First-principles data

potassium sodium aluminum sulfide (KNaAl2S4) in I-4 | DD-r²SCANH | calculated band gap 5.8 eV
ZrIr4Be in I4/mmm | DFT-r2SCAN | calculated band gap 0.0 eV
double perovskite AlH6LiNa2 | DD-RSH-CAM | calculated band gap 5.2 eV
sodium vanadium oxide (NaV2O4) in Pnma | r²SCANh | calculated band gap 0.0 eV
Ce-Ni-Al compound CeNiAl4 in Cmcm | DFT-r2SCAN | calculated band gap 0.0 eV [measured: band gap 0 eV (a metal, no gap)]
Li2PS4Tl in I-42m | DFT-HSE06 | calculated band gap 2.9 eV
Cs4I3Cl in P4/mmm | r²SCAN+rVV10 | calculated band gap 4.4 eV
Au4I3Cl in Cmm2 | DFT-HSE06 | calculated band gap 1.9 eV
Ag2ZnSnTe4 in I-4 | r²SCAN+rVV10 | calculated band gap 0.4 eV
Ba-Ca-Cu compound BaCa3Cu2 in Pm | DFT-r2SCAN | calculated band gap 0.0 eV
B2H7K in P2_12_12_1 | DD-r²SCANH | calculated band gap 10.5 eV
Cl5I3SiTa in Pm | DFT-HSE06 | calculated band gap 2.3 eV
γ-P3N5 in Imm2 | DFT-r2SCAN | calculated band gap 2.8 eV [measured: P3N5 (amorphous): optical gap 5.1 eV (film, approximate value)]
barium scandium osmium oxide (Ba2ScOsO6) in R-3m | DFT-r2SCAN | calculated band gap 1.2 eV
lithium arsenide (Li3As) in Fm-3m | DFT-HSE06 | calculated band gap 1.8 eV
thallium mercury gold selenide (TlHgAuSe2) in P2/c | HSE06+D3 | calculated band gap 0.6 eV
strontium cadmium arsenide (Sr2CdAs2) in Cmc2_1 | DFT-HSE06 | calculated band gap 1.2 eV
H2K3PZn in R3m | DFT-HSE06 | calculated band gap 2.1 eV
Rh-Cu-Al compound Rh4CuAl3 in P4/mmm | DFT-r2SCAN | calculated band gap 0.0 eV
potassium aluminum oxide (KAlO2) in Cmce | DFT-r2SCAN | calculated band gap 4.5 eV
silver aluminum chloride (AgAl2Cl7) in C2 | DFT-HSE06 | calculated band gap 5.3 eV
thallium cadmium iodide (TlCdI3) in Pnma | HSEsol | calculated band gap 2.8 eV
barium titanium tungsten nitride (BaTiWN4) in I-4 | DFT-HSE06 | calculated band gap 3.0 eV
sodium indium aluminum fluoride (NaIn2AlF6) in Fm-3m | DFT-HSE06 | calculated band gap 4.1 eV